First-principles data

Crystal & Space group & Case & Method & Remark & Result & lab value \\
\hline
TaPb$_{2}$SiGe$_{4}$ & P-42m & - & GGA-PBEsol & - & mean atomic volume 26.8 Å³/atom & - \\
HfMoCN & P3m1 & titanium dopant on a hafnium site (Ti$_\text{Hf}$), 1 of 9 replaced & r2SCAN+SOC & doubtful: it includes the strain energy of another functional's geometry & ΔE$_{sub}$ -0.26 eV & - \\
ZnP2 & P41212 & (001) surface, 9.2 Å film & GLLB-SC & - & calculated electronic band gap 2.52 eV & bulk ZnP2 (P43212): band gap 2.1 eV (single crystal, indirect gap) \\
Al$_{4}$PN$_{2}$As & Amm2 & - & GGA-PBEsol & - & mean atomic volume 15.2 Å³/atom & - \\
Sn$_{3}$Se$_{2}$Te & P-3m1 & antimony dopant on a tellurium site (Sb$_\text{Te}$), 1 of 4 replaced & GGA-PBEsol & - & calculated gap between the highest occupied and lowest unoccupied levels 0.000 eV & - \\
Hf$_{5}$CN$_{4}$ & Immm & - & GGA-PBEsol & - & electronic density of states near the Fermi level (within about 0.4 eV) 0.272 states/eV per atom & - \\
titanium orthosilicate & P2 & - & GGA-PBEsol & doubtful & m$_{e}$* 5.14 m0 & - \\
antifluorite dimagnesium germanide & - & neutral germanium-site vacancy (V$_\text{Ge}$), 24-atom supercell & GGA-PBEsol & doubtful: the moment doesn't fit the electron count, so bands are partly filled on this k-mesh & net magnetic moment of the simulation cell (spin only) 0.815 μB; maximum atom-resolved spin moment 0.026 μB & - \\
ZrSnSe$_{4}$ & Imma & - & GGA-PBE & - & electronic density of states near the Fermi level (within about 0.4 eV) 0.278 states/eV per atom & - \\
wilkmanite (trinickel tetraselenide) & - & - & PW91 & - & mean atomic volume 17.3 Å³/atom & volume 16.79 Å³/atom (diffraction) \\
FeWCoNi & Cmme & - & LAK & - & magnetic moment 0.65 μB per atom & - \\
antimony tritelluride & R-3m & two-dimensional (2D) nanosheet, 3L & LDA & - & ionization energy 4.83 eV & - \\
body-centered cubic molybdenum & - & substitutional tungsten dopant (W$_\text{Mo}$), 1 of 32 replaced & GGA-PBE & - & electronic density of states near the Fermi level (within about 0.4 eV) 0.652 states/eV per atom & - \\
beta-tin(IV) nitride(0001) slab & P6$_{3}$/m & 8.6 Å slab & GGA-PBE & - & ionization energy 5.81 eV & Sn3N4 (Fd-3m): ionisation energy 5.9 eV (film) \\
2H-tungsten(IV) selenide & - & neutral selenium interstitial (Se$_\text{i}$), 24-atom host supercell, W-rich regime & PET-OMat-S+D3(BJ) (machine-learned potential) & - & defect formation enthalpy ΔH$_{f}$ 4.34 eV & - \\
SiC$_{3}$ & R3m & -0.75% biaxial epitaxial strain on (0001), i.e. {111} referred to the cubic parent cell & HSE & - & calculated width of the largest electronic gap close to E$_{F}$ 2.251 eV; calculated gap between the highest occupied and lowest unoccupied levels 2.251 eV & - \\
NiCu3 & R-3m & (11-20) surface, 3.7 Å film & LDA & - & surface formation energy 2.39 J/m2 & - \\
GaAlNAs & P3m1 & (11-20) surface, 7.1 Å film & GGA-PBEsol & - & calculated electronic band gap 0.51 eV & - \\
cristobalite-type aluminum orthophosphate(100) slab & I-4 & 10.2 Å slab & PBE+D3(BJ) & - & ionization energy 8.38 eV & - \\
InAu$_{2}$Bi & P-6m2 & - & GGA-PBEsol & - & elastic constant C$_{33}$ 150.1 GPa; elastic constant C$_{44}$ 26.13 GPa; Voigt-Reuss-Hill Poisson ratio ν$_{VRH}$ 0.405 & - \\
fcc titanium(110) slab & - & 10.0 Å slab & SCAN & - & work function Φ 3.36 eV & Ti (P63/mmc): work function 4.33 eV \\
chromium(III) bromide & R-3 & two-dimensional (2D) nanosheet, 1-layer-thick film & r2SCAN+rVV10 & - & maximum atom-resolved spin moment 3.043 μB & - \\
MgHf$_{2}$O$_{5}$(001) slab & Cmcm & 10.4 Å slab & HSE06@PBE & - & calculated direct band gap 5.377 eV & - \\
Re$_{2}$C(10-10) slab & P6$_{3}$/mmc & 7.4 Å slab & r²SCAN & - & surface formation energy 3.82 J/m2 & - \\